First-principles data

In experiments on Pd3Si (Pnma), a = 5.735, b = 7.555, c = 5.26 Å (diffraction, on the paper's own axes).
Q: What does DFT (LDA) give for cementite-type Pd3Si?
A: The lattice constant a is 5.636 Å, the lattice constant b is 7.483 Å and the lattice constant c is 5.247 Å.

When SrSiO3 (C2/c) is measured, a = 12.305, b = 7.129, c = 10.861 Å (single crystal, single-crystal diffraction, on the paper's own axes).
Q: What does revPBE+D3 give for alpha-SrSiO3 [C2/c]?
A: The lattice constant a is 12.343 Å, the lattice constant b is 7.152 Å, the lattice constant c is 10.962 Å and the cell angle β is 111.44 degrees.

When LaCuOTe (P4/nmm) is measured, a = 4.181, c = 9.344 Å.
Q: What does HSEsol give for LaCuOTe [No. 129]?
A: The lattice constant a is 4.138 Å and the lattice constant c is 9.267 Å.

Measurements on Ba3Er2P4S16 (Pbcn) find a = 19.078, b = 10.241, c = 12.568 Å (293 K, diffraction, on the paper's own axes).
Q: What does PBE+D3 give for Ba3Er2P4S16 [No. 60]?
A: The lattice constant a is 18.931 Å, the lattice constant b is 10.171 Å and the lattice constant c is 12.491 Å.

Q: What does BLYP give for BaAl4Se7 [No. 7]?
A: The lattice constant a is 7.865 Å, the lattice constant b is 6.810 Å, the lattice constant c is 15.391 Å and the cell angle β is 120.63 degrees.

In the lab, CuCrO2 (R-3m) shows a = 2.976, c = 17.11 Å (delafossite, 300 K, hexagonal setting, diffraction).
Task: estimate the vdW-DF2 result for CuCrO2 [R-3m].
Answer: lattice constant a 3.054 Å and lattice constant c 17.542 Å

In the lab, V2C (Pbcn) shows a = 4.567, b = 5.744, c = 5.026 Å (diffraction, on the paper's own axes).
Task: estimate the vdW-DF-cx result for orthorhombic V2C.
Answer: lattice constant a 4.508 Å, lattice constant b 5.698 Å and lattice constant c 4.991 Å

When GdPd (Cmcm) is measured, a = 3.736, b = 10.55, c = 4.548 Å (diffraction, on the paper's own axes).
Q: What does DFT (r2SCAN) give for GdPd [Cmcm]?
A: The lattice constant a is 3.781 Å, the lattice constant b is 10.667 Å and the lattice constant c is 4.533 Å.

In experiments on KBO2 (R-3c), a = 12.76, c = 7.34 Å (X-ray diffraction).
Task: estimate the rev-vdW-DF2 result for KBO2 [No. 167].
Answer: lattice constant a 12.795 Å and lattice constant c 7.168 Å

Experimentally, TaCo2 (Fd-3m) has a = 6.759 Å (MgCu2 type (C15), X-ray diffraction).
Q: What does AM05 give for cubic Laves phase TaCo2?
A: The lattice constant a is 6.634 Å.

Measurements on TmNi2B2C (I4/mmm) find a = 3.487, c = 10.586 Å (295 K, neutron diffraction).
Task: estimate the HSE06+D3 result for TmNi2B2C [No. 139].
Answer: lattice constant a 3.459 Å and lattice constant c 10.120 Å

When RbClO3 (R3m) is measured, a = 6.089, c = 8.174 Å (298 K, X-ray powder diffraction).
Task: estimate the DFT-PBE result for RbClO3 [No. 160].
Answer: lattice constant a 6.046 Å and lattice constant c 9.524 Å